orthorhombic B19 TiNi / r2SCAN / net magnetization 0.00 μB/atom
RbPbCl3 in I4mm / an optimally tuned hybrid (PBE-based) / short-range HFX fraction αSR (tuned) 43.6 % / position variance ⟨r²⟩ − ⟨r⟩² of the tuning Wannier function 1.41 Å²
CoNi4Rh6Be4Al in P4/mmm / r2SCAN (remark: the magnetic order is undecided) / site magnetic moment (max.) 2.06 μ_B / μ_0M_s 0.40 T / abs(P(EF)) 41 % / energy of the lowest non-ferromagnetic order relative to the ferromagnetic state 1 meV per magnetic atom
GaSiO2 in Im-3m / the learned potential PET-MAD, at its own relaxed structure and not DFT's / mean atomic volume of the MLFF-optimized structure 15.47 Å³/atom / MLFF-predicted E_form after MLFF relaxation -1.940 eV per atom / energy relative to competing phases from a machine-learning potential at its own optimized geometries 324 meV per atom
InTaN in Ima2 / r2SCAN / mass density 10.85 g cm⁻³ / energy relative to the most stable decomposition products 82 meV per atom / energy of cohesion 5.87 eV per atom / Fermi-level density of states 0.19 per eV per atom
Sr2LaYFe2Al2O11 in P4/mmm / r²SCAN+U / mean atomic volume 12.0 Å³/atom
Tm2S3 in P63/mcm / r2SCAN / mean atomic volume 27.0 Å³/atom [expt.: Tm2S3 (R-3c): volume = 24.11 Å³/atom (diffraction)]
B2N2Se in P1 / HSE06 / calculated bandgap energy 2.77 eV
ZrSi2N4 in P31 / r2SCAN / mass density 3.99 g cm⁻³ / energy relative to the most stable decomposition products 94 meV per atom / energy of cohesion 6.25 eV per atom
Pd2InF7 in P-1 / r2SCAN (remark: the magnetic order is undecided) / site magnetic moment (max.) 1.39 μ_B / μ_0M_s 0.04 T / energy of the lowest non-ferromagnetic order relative to the ferromagnetic state -95 meV per magnetic atom
LiMnO2 in I41/a / r²SCAN+U / site magnetic moment (max.) 3.31 μ_B / μ_0M_s 0.00 T / energy of the lowest non-ferromagnetic order relative to the ferromagnetic state -24 meV per magnetic atom [expt.: LiMnO2 (Pmmn): ordered moment = 3.69 μB (for Mn, at 11 K, by neutron diffraction, on a powder)]
Ti15Mn8Co8Ga in R3m / r2SCAN / net magnetization 0.00 μB/atom
Ir2WO6 in P321 / B3LYP / calculated direct band gap 2.70 eV / calculated band gap with SOC 2.17 eV / mass density 11.12 g cm⁻³ / energy relative to the most stable decomposition products 73 meV per atom
Fe5Si3 in P63/mcm, (11-22) surface / r2SCAN / workfunction 4.61 eV
Mg10MnBi6Te2 in Pm / r²SCAN+rVV10 / m_net per magnetic atom (spins free to rotate) 0.00 μ_B
Pa2CrSi2 in Immm / r2SCAN / net magnetization 0.00 μB/atom